First-principles data

Within LDA, N_i[0] in wurtzite gallium nitride (P6_3mc, No. 186) (calculated in a cell of 36 atoms) is found to have a calculated largest energy gap near the Fermi level of 0.554 eV and a calculated E_LUMO − E_HOMO of 0.000 eV. Experiment gives undoped GaN (P63mc) a band gap of 3.39 eV (bulk).

V_Ti[0] in tetragonal PTO (calculated in a cell of 30 atoms) was studied in GGA-PBE, where its maximum host-atom displacement Δr_max equals 1.385 Å.

Within CHGNet 0.3.0 (machine-learned potential), rock-salt hafnium nitride is found to have a longitudinal acoustic velocity (polycrystalline average) of 4.738 km/s, a transverse acoustic velocity v_T in polycrystalline form of 1.810 km/s and an elastic-constant Debye temperature T_D of 269.8 K. In experiments on it, the Debye temperature is 421 K (B1, calorimetric, computed per mole of metal atoms, not per mole of all atoms, low-temperature specific heat).

P substituting for N in Ti3CN2 (P-3m1) (25% P) was studied in LDA, where its average DOS within approximately ±0.4 eV of the Fermi level equals 0.414 states/eV per atom.

O substituting for N (site 3 of 5) in Sc3InN4 (Pmmm) (1 in 16) was studied in r²SCAN, where its substitution energy E_sub equals -2.73 eV.

A (10-10) film of AuZnGa (about 12 Å thick (on the ordered crystal's own axes)) was studied in WC, where its vacuum work function equals 4.67 eV.

SiC (C2) was studied in GGA-PBEsol, where its average DOS within approximately ±0.4 eV of the Fermi level equals 0.193 states/eV per atom.

Within LDA, the (0001) surface of cesium (Cs) (P6_3/mmc, No. 194) (thickness t = 17.6 Å) is found to have a vacuum work function of 2.25 eV. When Cs (Im-3m) is measured, the work function is 1.9 eV (value at 0 K).

Within GGA-PBEsol, zinc-blende GaSb (F-43m) is found to have a K_0 of 51 GPa. Experiment gives GaSb (F-43m) a bulk modulus of 56.35 GPa (298 K, ultrasonic wave velocities).

Within r²SCAN, N_O (site 1 of 5) in triclinic magnesium pyroborate (x_N = 5%) is found to have a total magnetic moment per cell of 1 μ_B and a maximum spin magnetic moment on a single atom of 0.588 μ_B.

A neutral Mo-on-Zr antisite in C15 ZrMo2 (Fd-3m) (24-atom cell) was studied in r²SCAN, where its average DOS within approximately ±0.4 eV of the Fermi level equals 0.610 states/eV per atom.

Within GGA-PBE, the (110) surface of Mn (Fm-3m) (13.5 Å film) (remark: doubtful: it includes the strain energy of another functional's geometry) is found to have an E_surf of 2.92 J m⁻².

Within GGA-PBE, TiMoCu2 (Pmn2_1, No. 31) is found to have a lattice parameter a of 4.405 Å, a lattice parameter b of 4.802 Å, a c-axis lattice parameter of 5.305 Å, a mass per unit volume of 8.018 g/cm^3, an average distance from each atom to its closest neighbor of 2.593 Å and a minimum interatomic distance of 2.591 Å.

Within PET-OMAD-S+D3(BJ) (machine-learned potential), an isolated sheet of W2S3Se (Cm, No. 8) (1 ML) is found to have a cleavage energy E_cl of 0.91 J m⁻².

Within LDA, Sn_Nb in Li2TaNbO6 (R3, No. 146) (site fraction 1/4) (remark: doubtful: it includes the strain energy of another functional's geometry) is found to have a substitution energy E_sub of 6.46 eV.

Within r²SCAN, AlB2-type YB2 (P6/mmm) is found to have an average DOS within approximately ±0.2 eV of the Fermi level of 0.283 states/eV per atom and a Fermi velocity averaged over the Fermi surface of 6.582 10⁵ m/s.

Within GGA-PBE, As_P in CsMn2P2 (I4/mmm, No. 139) (x_As = 25%) is found to have an average DOS within approximately ±0.4 eV of the Fermi level of 0.634 states/eV per atom, a spin polarization near the Fermi level of -58.71 %, a total magnetic moment per cell of 7.213 μ_B and a maximum spin magnetic moment on a single atom of 1.752 μ_B.

An isolated sheet of SnPtS4 (C2/m, No. 12) (2L) was studied in PBE+D3(BJ), where its conduction band minimum below the vacuum level equals 5.03 eV.

The (010) surface of PtPd3Ni2Si3 (Amm2) (21.1 Å film) was studied in GGA-PBEsol, where its vacuum work function equals 4.79 eV.

Cs2TeBrCl5 (I4mm, No. 107) was studied in r²SCAN, where its electron effective mass equals 0.59 m_e.

Lu_Ba in CaC2-type barium peroxide (site fraction 1/8) was studied in PBE0@PBE (remark: doubtful), where its calculated largest energy gap near the Fermi level equals 3.562 eV.

Within GGA-PBE, Hg substituting for Al (site 2 of 5) in GaAl5N5P (P3m1) (1 in 15) (remark: doubtful: it includes the strain energy of another functional's geometry) is found to have a substitution energy E_sub of 4.24 eV.

Within GGA-PBE, the (001) surface of TiTa2Si6 (C222) (6.6 Å film) is found to have an average DOS within approximately ±0.2 eV of the Fermi level of 0.975 states/eV per atom.

The (100) surface of sodium orthovanadate (Na3VO4) (I-42m, No. 121) (thickness t = 10.0 Å) was studied in GGA-PBEsol, where its conduction band minimum below the vacuum level equals 2.53 eV.

YZrCo6B4 (P6/mmm) was studied in WC, where its average DOS within approximately ±0.4 eV of the Fermi level equals 0.554 states/eV per atom.

Within SevenNet-0 (machine-learned potential), B_Si in Ge3Si3N8 (R3, No. 146) (site fraction 1/6) is found to have a substitution energy E_sub of 2.54 eV.

Within r²SCAN, the (100) surface of Ga5P2As3 (Imm2, No. 44) (thickness t = 3.9 Å) (remark: doubtful: the k-points may have missed a band edge, or a crossing of bands) is found to have a calculated lowest direct bandgap of 2.038 eV. As measured, bulk GaAs0.6P0.4 (alloy, F-43m) has a band gap of 1.91 eV (300 K).

Within LDA, V_N[0] (site 2 of 2) in beta-silicon nitride (calculated in a cell of 28 atoms) (remark: doubtful) is found to have a total magnetic moment per cell of 0.259 μ_B and a maximum spin magnetic moment on a single atom of 0.088 μ_B.

A neutral Ge vacancy in SnGeO4 (Pnc2) (24-atom cell, from the pure elements) was studied in MACE-MPA-0 (machine-learned potential), where its ΔE_f equals 10.64 eV.

Within GGA-PBEsol, Fe6PtPd (P4/mmm, No. 123) is found to have an average DOS within approximately ±0.4 eV of the Fermi level of 1.147 states/eV per atom, a spin polarization near the Fermi level of -41.76 % and a maximum spin magnetic moment on a single atom of 2.674 μ_B.

An isolated sheet of Hf2ZrS2Se4 (Cm, No. 8) (2L) was studied in PBE+D3(BJ), where its m_h* (harmonic average over directions) equals 0.184 m_e.

Within GGA-PBEsol, a neutral Pt-on-Si antisite in Pt4GeSi (C2/m) (24-atom cell, from the pure elements) is found to have a ΔE_f of 3.72 eV.